Computed values

Formula	Symmetry	System	measured	Method	Remark	Result
orthorhombic hafnium monosilicide (HfSi)	Cmmm	at the lattice parameters of TiSi	-	PET-OMAD-S (machine-learned potential)	-	Hill shear modulus 79.90 GPa; VRH-averaged elastic modulus E 216.6 GPa; Poisson's ratio (Voigt–Reuss–Hill average) 0.355; polycrystalline P-wave velocity 5.407 km s⁻¹; transverse elastic wave velocity in the polycrystal 2.562 km s⁻¹; Debye temperature Θ_D from the average sound velocity 355.3 K
trigonal zinc silicon nitride (ZnSiN2)	P3m1	uniaxially strained by +0.5% along [0001]	-	HSE06@PBE	-	calculated band gap 2.21 eV
hexagonal cesium cadmium bromide (CsCdBr3)	P6_3/mmc	uniaxially strained by +1% along [0001]	-	r²SCAN	-	m_e* 0.33 m_0
orthorhombic PbHfSr2O6	Amm2	-	-	HSE06	-	calculated band gap 2.36 eV
bcc antimony	-	-	-	SevenNet-0 (machine-learned potential)	-	energy relative to the Pm-3m phase 212.7 meV/atom
tetragonal Pd3Co2Si10	I4/mmm	-0.8% isotropic strain within the (001) plane	-	vdW-DF	-	density of states within about 0.4 eV of the Fermi energy 0.343 states/eV per atom; strain energy 0.345 meV/atom; mean in-plane stress σ_∥ (positive = tensile) -0.598 GPa
trigonal Sn2SSe3	P3m1	+1% isotropic strain within the (0001) plane	-	PET-OMat-S+D3(BJ) (machine-learned potential)	-	strain energy 1.410 meV/atom; mean in-plane stress σ_∥ (positive = tensile) 0.939 GPa
trigonal SiGe	P3m1	+1% isotropic strain within the (10-10) plane	-	Tersoff (force field)	-	V/N 21.6 A^3/atom
Pb2BiNbO6	P4/mmm	at 4 GPa	-	r²SCAN	-	density of states within about 0.2 eV of the Fermi energy 0.199 states/eV per atom
MoCoAl2	P4/mmm	-	-	GGA-PBEsol	-	mean Fermi velocity ⟨v_F⟩ 3.922 10⁵ m/s
PdAs	Cmc21	on the lattice of NiAs	-	GGA-PBEsol	-	density of states within about 0.4 eV of the Fermi energy 0.328 states/eV per atom
trigonal Ta6C2N	P312	+0.75% isotropic strain within the (0001) plane	-	MACE-MPA-0 (machine-learned potential)	-	strain energy 2.081 meV/atom; mean in-plane stress σ_∥ (positive = tensile) 3.174 GPa
1T-hafnium disulfide	P-3m1	-	band gap 1.96 eV (n-type)	GLLB-SC	-	calculated band gap 1.82 eV
HP3-silicon disulfide	-	-	SiS2 (bulk chain structure of edge-sharing tetrahedra, Ibam): highest zone-centre phonon 630 cm⁻¹ (Raman)	GGA-PBE	without LO-TO splitting	highest Γ-point phonon frequency 526 1/cm
tetragonal Ti2PN	P4/mmm	-	-	PET-OMat-S (machine-learned potential)	-	Hill shear modulus 92.51 GPa; VRH-averaged elastic modulus E 237.3 GPa; elastic stiffness coefficient c11 302.2 GPa; elastic stiffness coefficient c12 151.3 GPa; elastic stiffness coefficient c13 88.11 GPa; elastic stiffness coefficient c33 376.4 GPa
orthorhombic NiPtFeCr	Pmm2	+0.75% isotropic strain within the (100) plane	-	r²SCAN	-	net magnetic moment μ 0.02 μB per atom